{"formula": "tetragonal silicon diselenide", "sg": "P42/nmc", "xc": "r²SCAN+rVV10", "theoretical min. direct gap [eV]": 1.69}
{"formula": "tetragonal Li3Cd", "sg": "I4/mmm", "xc": "phonons alone in PBEsol, at 300 K", "electron mean free path at 300 K [nm]": 9.1}
{"formula": "monoclinic SrCaYRuO6", "sg": "Pc", "xc": "Meep, on r²SCAN with the gap of HSE06", "polarization extinction ratio (PER) of the wire grid at 365 nm [dB]": 5.3, "wire-grid polarizer transmittance at 365 nm [%]": 83}
{"formula": "PtSi3P2", "sg": "P1", "xc": "r²SCAN, static, by perturbation theory", "largest zero-frequency second-harmonic coefficient d for co-polarized fields [pm/V]": 130.02, "powder average of the second-order non-linear coefficient d at zero frequency [pm/V]": 59.859}
{"formula": "Sr3Au11", "sg": "Immm", "xc": "r²SCAN, with independent particles", "film extinction coefficient at 193 nm": 1.35, "n (film, λ = 193 nm)": 1.19}
{"formula": "Os2Ge3", "sg": "P-4c2", "xc": "DD-RSH-CAM with spin-orbit coupling", "theoretical bandgap energy [eV]": 1.01}
{"formula": "aurostibite (gold diantimonide)", "xc": "r²SCAN, with independent particles", "film extinction coefficient at 193 nm": 1.91, "n (film, λ = 193 nm)": 0.99}
{"formula": "antifluorite potassium oxide", "xc": "DFT (r2SCAN)", "cell volume per atom [Å³/atom]": 21.5, "experiment": "volume = 22.22 Å³/atom (diffraction)"}
{"formula": "Sc3GaS6", "sg": "R3", "xc": "hybrid DFT (HSE06)", "theoretical bandgap energy [eV]": 2.12}
{"formula": "monoclinic Ca2NdTaO6", "sg": "P21", "xc": "DFT (r2SCAN)", "calculated density [g/cc]": 6.20, "E_hull (compound itself excluded from the hull) [meV per atom]": -17}
{"formula": "ThRh2In2", "sg": "Cmc21", "xc": "rev-vdW-DF2", "cell volume per atom [Å³/atom]": 21.2}
{"formula": "monoclinic CsPN2", "sg": "C2/c", "xc": "DFT (r2SCAN)", "E_f [eV per atom]": -0.68}
{"formula": "tetragonal ordered MgTe0.75Se0.25", "sg": "P-4m2", "xc": "r²SCAN with independent particles and G0W0's gap, where absorption reaches 1 per μm", "threshold energy hν for an absorption coefficient of 1 per micron [eV]": 3.99}
{"formula": "orthorhombic ordered Mg0.5Zn0.5O", "sg": "Pna21", "xc": "DFT (r2SCAN)", "E_f [eV per atom]": -2.25}
{"formula": "(100)-oriented orthorhombic germanium selenide surface", "xc": "r²SCAN+D4", "ionization energy [eV]": 5.01, "experiment": "ionisation energy = 5.12 eV (orthorhombic layered, (100) face, UPS)"}
{"formula": "(001)-oriented orthorhombic BaDyCuTe3 surface", "sg": "Cmcm", "xc": "r²SCAN+rVV10", "surface energy [J m-2]": 0.61}
{"formula": "(001)-oriented scheelite zirconium germanate surface", "xc": "DFT (r2SCAN)", "surface energy [J m-2]": 1.14}
{"formula": "tetragonal ZnBeSi2N4", "sg": "I-4", "xc": "DFT (r2SCAN)", "largest principal value of the r2SCAN BTE lattice thermal conductivity tensor at 300 K [W/m-K]": 61.39}
{"formula": "molybdenum borosilicide (T2)", "case": "(001)-oriented surface", "xc": "DFT (r2SCAN)", "surface energy [J m-2]": 2.83}
{"formula": "tetragonal CaPd4P2", "sg": "P42/mnm", "xc": "DFT (r2SCAN)", "cell volume per atom [Å³/atom]": 16.0}
{"formula": "Mg5Ga2", "sg": "Ibam", "xc": "linear response in r²SCAN", "electron-phonon interaction constant λ": 0.40}
{"formula": "cubic Ho2CdTe4", "sg": "Fd-3m", "xc": "DFT (r2SCAN)", "a-axis lattice thermal conductivity at 300 K (r2SCAN, phonon BTE) [W/m-K]": 2.33, "r2SCAN lattice thermal conductivity κ_L in the b direction at 300 K from the phonon Boltzmann equation [W/m-K]": 2.33, "lattice thermal conductivity along the c axis at 300 K (BTE, r2SCAN) [W/m-K]": 2.33, "MFP below which phonons contribute 50% of κ_lat at 300 K (r²SCAN, BTE) [nm]": 108.9, "κ_L (avg., isotopically pure, 300 K, r2SCAN-BTE) [W/m-K]": 2.34, "4-phonon to total scattering rate ratio for heat-carrying modes (phonon BTE, r2SCAN, 300 K) [%]": 12.5}
{"formula": "AgSeO4", "sg": "C2/c", "xc": "DFT (r2SCAN)", "E_f [eV per atom]": -0.48}
{"formula": "tetragonal NdBiO2Cl2", "sg": "P4mm", "xc": "hybrid DFT (HSE06)", "cell volume per atom [Å³/atom]": 18.6}